Simulation summary

Task: estimate the PET-MAD-S 1.6 (machine-learned potential) result for RbO3I in R3m.
Answer: volume 18.5 Å³ per atom
When RbO3I (Pm-3m) is measured, the volume is 18.47 Å³/atom (diffraction).

Q: What does PET-MAD-S 1.6 (machine-learned potential) give for Au3CuSn4 in P-3m1 (+0.8% uniaxial strain along [1-100])?
A: The volume is 21.9 Å³ per atom.

Q: What does PBE give for Zn3SiO5 in P4/nmm ((001) biaxial strain, ε = -1%)?
A: The volume is 10.9 Å³ per atom.

Q: What does PBEsol give for Hf2PtNiGe2 in P-4m2 ((001) biaxial strain, ε = -1%)?
A: The volume is 17.5 Å³ per atom.

Q: What does revPBE give for ZrV3Si2Ge2 in Pm?
A: The volume is 15.5 Å³ per atom.

Q: What does PET-OMAD-S+D3(BJ) (machine-learned potential) give for LiBr in P6_3/mmc?
A: The volume is 18.6 Å³ per atom.
Measurements on LiBr (Fm-3m) find a volume of 20.81 Å³/atom (diffraction).

Q: What does PBEsol give for Cd3SSe2 in Immm?
A: The volume is 21.4 Å³ per atom.

Q: What does LDA give for TiSi2O6 in C222 (ε_[010] = -1.6%, uniaxial)?
A: The volume is 15.2 Å³ per atom.

Q: What does MACE-MPA-0 (machine-learned potential) give for Sn2GeSiO8 in Cmmm ((010) biaxial strain, ε = -1%)?
A: The volume is 10.5 Å³ per atom.

Q: What does MACE-MPA-0 (machine-learned potential) give for B2 NiAl in Pm-3m (+3.6% uniaxial strain along [001])?
A: The volume is 12.1 Å³ per atom.
In the lab, unstrained NiAl (Pm-3m) shows a volume of 11.96 Å³/atom (diffraction).

Task: estimate the LDA result for GeSi7C7Sn in P3m1 (ε_[0001] = +0.5%, uniaxial).
Answer: volume 11.9 Å³ per atom

Q: What does rev-vdW-DF2 give for Pb2Si4C3Ge3 in P3m1?
A: The volume is 18.2 Å³ per atom.

Task: estimate the r2SCAN result for wurtzite InP in P6_3mc.
Answer: volume 25.8 Å³ per atom
Experimentally, InP (F-43m) has a volume of 25.03 Å³/atom (diffraction).

Q: What does PET-OMat-S (machine-learned potential) give for MoWCo6 in P-6m2?
A: The volume is 11.5 Å³ per atom.

Task: estimate the PET-MAD-S 1.6 (machine-learned potential) result for PbCdTe2 in Pmn2_1 (remark: doubtful: it relaxed to a cell whose proportions differ from the given one's by over 8%).
Answer: volume 36.1 Å³ per atom

Task: estimate the PBE result for HfNiGeSi in Pm ((001) biaxial strain, ε = -2.4%).
Answer: volume 15.4 Å³ per atom

Q: What does vdW-DF2 give for MgZrO3 in Cm?
A: The volume is 13.0 Å³ per atom.

Task: estimate the MACE-MPA-0 (machine-learned potential) result for SiGe in P3m1 (at 4 GPa).
Answer: volume 20.8 Å³ per atom

Q: What does AM05 give for PbTiO2Se in P4mm?
A: The volume is 17.7 Å³ per atom.

Task: estimate the MACE-MPA-0 (machine-learned potential) result for HfZrNb2N4 in Pmmm (+0.75% biaxial strain in the (100) plane).
Answer: volume 11.6 Å³ per atom

Q: What does r2SCAN give for SrCdPF in P4/nmm?
A: The volume is 20.2 Å³ per atom.

Q: What does PBEsol give for BaPS3 in P2_1/c?
A: The volume is 25.0 Å³ per atom.
As measured, it has a volume of 25.44 Å³/atom (diffraction).

Task: estimate the PBE result for Pb3STe2 in I4/mmm (ε_[001] = -2.4%, uniaxial).
Answer: volume 32.5 Å³ per atom

Q: What does PET-OMat-S (machine-learned potential) give for Sn in Fm-3m?
A: The volume is 28.0 Å³ per atom.
Experiment gives Sn (I41/amd) a volume of 27.06 Å³/atom (298 K, diffraction).